formula & symmetry & system & functional & remark & result & expt. \\
\hline
HfCoZn & Cmcm & - & r2SCAN & - & lattice constant a 3.984 Å; lattice constant b 8.872 Å; lattice constant c 5.027 Å; density 11.32 g/cm³; mean distance to the nearest neighbour 2.550 Å; shortest distance from Zn to its first shell of neighbours 2.506 Å & - \\
WZrSi2 & P21/m & - & optPBE-vdW & - & volume 16 Å³/atom & - \\
Ga2AlBN4 & R3m & - & r2SCAN & - & density 4.945 g/cm³; mean distance to the nearest neighbour 1.775 Å; lattice constant a 3.026 Å; lattice constant c 29.63 Å; mean distance from the N site to its first shell of neighbours 1.846 Å & - \\
HfSi2GeO8 & Cmm2, no. 35 & under 4.5 GPa pressure & HSE06 & - & computed smallest direct gap 4.763 eV & - \\
nickel perrhenate & P-3m1, no. 164 & - & r²SCAN+rVV10 & - & lattice constant a 5.643 Å; density 5.630 g/cm³; mean distance to the nearest neighbour 1.747 Å; shortest distance from Ni to its first shell of neighbours 1.989 Å; longest distance from Ni to its first shell of neighbours 1.989 Å & a = 5.669, c = 6.144 Å (trigonal) \\
K2PbBiSb & Ima2, no. 46 & - & optB86b-vdW & - & density of states within about 0.4 eV of the Fermi level 0.537 states/eV per atom & - \\
BaTiNb2O8 & P-3m1, no. 164 & under uniaxial strain of +3% in the [11-20] direction, other dimensions fixed & r2SCAN & without LO-TO splitting & top optical phonon 932 cm-1 & - \\
Cu2GaAlTe4 & I-4, no. 82 & - & WC & doubtful & mean electron mass 0.21 m_e & - \\
gallium monoxide & Imm2, no. 44 & -0.5% strain applied along the [010] axis & LAK & - & computed smallest direct gap 2.095 eV & - \\
V4C3 & R-3m & - & r2SCAN & - & density of states within about 0.2 eV of the Fermi level 0.465 states/eV per atom; energy relative to the Cmmm structure -2.81 meV/atom & - \\
Ca6S5Se & C2/m, no. 12 & -3% strain applied along the [100] axis & HISS & - & computed smallest direct gap 4.328 eV & - \\
Cu2GaBS4 & I-4, no. 82 & - & r2SCAN & - & volume 16 Å³/atom & - \\
Ti3NbN2 & Imm2, no. 44 & - & mBEEF & doubtful: the average over energy may be far from the value at the Fermi level itself, and can even change the other way & density of states within about 0.2 eV of the Fermi level 0.520 states/eV per atom & - \\
SrInCuS3 & Cmcm & - & LDA & - & lowest optical phonon at the zone centre (negative if imaginary) 46.95 cm⁻¹ & - \\
InGaAlAs3 & Cc & - & r2SCAN & - & mean distance from the As site to its 4 nearest neighbours 2.519 Å & - \\
VW2N3 & P-62c & - & LDA & doubtful: the cell and its end members may not have kept one structure & energy of mixing from WN and VN in the P-6m2 structure -86.59 meV/atom & - \\
Ba4SnGe3O12 & P1, no. 1 & - & r2SCAN & - & hole mass (harmonic mean over directions) 3.094 m_e; highest zone-centre vibration of the computed cell 805.0 cm⁻¹; energy of mixing from BaGeO3 and BaSnO3 in the P212121 structure 15.59 meV/atom & - \\
Pb3Hf2SnO9 & P3m1, no. 156 & - & MACE-MPA-0 (machine-learned potential) & - & energy of formation -2.3 eV/atom & - \\
Ca2SnGeCl8 & P-1, no. 2 & - & LDA & - & mean electron mass 0.71 m_e & - \\
Li6PO5I & F-43m & - & PBEsol & - & lowest optical phonon at the zone centre (negative if imaginary) 121.3 cm⁻¹; mean electronic relative permittivity 3.175; mean lattice thermal conductivity at 300 K 4.615 W/(m K); mean lattice thermal conductivity at 300 K with a single isotope of each element 4.640 W/(m K); long-wavelength refractive index (mean over directions) 1.782; birefringence (extraordinary less ordinary index) 0.000 & - \\
CaMn2Sb2 & P2_1/m, no. 11 & - & r2SCAN & doubtful: it relaxed to a cell whose proportions differ from the given one's by over 8% & lowest optical phonon at the zone centre (negative if imaginary) 55.84 cm⁻¹ & - \\
cobalt monosilicide & Pnma, no. 62 & -2.4% biaxial strain parallel to (001) & r2SCAN & without LO-TO splitting & top optical phonon 505 cm-1 & unstrained CoSi (B20 cubic, P213): highest zone-centre phonon = 423.4 cm⁻¹ (single crystal, 40 K, inelastic neutron scattering) \\
CoAg5 & P4/mmm, no. 123 & - & PBEsol & - & computed band gap 0.0 eV & - \\
La3Tl3S3TeSe2 & Cm, no. 8 & applied [100]–[010] shear of +5.4% & r2SCAN & - & energy relative to the unstrained cell 6.742 meV/atom; shear stress 1.250 GPa & - \\
HfTiAu2 & P4mm, no. 99 & under 10 GPa pressure & PBEsol & - & lowest optical phonon at the zone centre (negative if imaginary) 113.2 cm⁻¹ & - \\
CaMgAgGa & F-43m & - & LDA & - & volume 20 Å³/atom & - \\
LaPd2Au2Ag & Imm2 & - & BEEF-vdW & - & density of states within about 0.4 eV of the Fermi level 0.285 states/eV per atom & - \\
α-TiAu & - & +1.6% strain applied along the [001] axis & rev-vdW-DF2 & without LO-TO splitting & top optical phonon 282 cm-1 & - \\
SrPdGe3 & Fmm2, no. 42 & - & HSE06 & - & volume 21 Å³/atom & - \\
Cs2KRbCa4Sb4 & I4mm & - & SCAN & doubtful: it includes the strain energy of another functional's geometry & energy of mixing from CsRbCa2Sb2 and CsKCa2Sb2 in the P4mm structure 0.128 meV/atom & - \\
KCuS & Pnma, no. 62 & - & PBEsol & without LO-TO splitting & top optical phonon 429 cm-1 & - \\
V2PtS4Se2 & P3m1, no. 156 & lattice fixed to that of Sn2PtS4Se2 & r²SCAN+D3(BJ) & - & mean distance to the nearest neighbour 2.461 Å; mean distance from the V site to its 6 nearest neighbours 2.482 Å & - \\